{"compound": "dicobalt boride", "space_group": "I4/mcm, No. 140", "method": "r²SCAN+D4", "lattice constant a [Å]": 4.907, "lattice constant c [Å]": 4.246, "experiment": "a = 5.006, c = 4.212 Å (tetragonal)"}
{"compound": "barium zinc tungstate", "space_group": "Fm-3m, No. 225", "method": "DFT-PBEsol", "static dielectric constant": 33, "experiment": "static permittivity 28.1 (ceramic, at 8 GHz, sintered at 1340 C)"}
{"compound": "yttrium chromate(V)", "space_group": "I4₁/amd, No. 141", "method": "SCAN", "volume [Å³/atom]": 13, "experiment": "volume 13.17 Å³/atom (diffraction)"}
{"compound": "zircon erbium vanadate", "method": "PBE+D3", "remark": "4f levels left out", "calculated band gap [eV]": 2.9}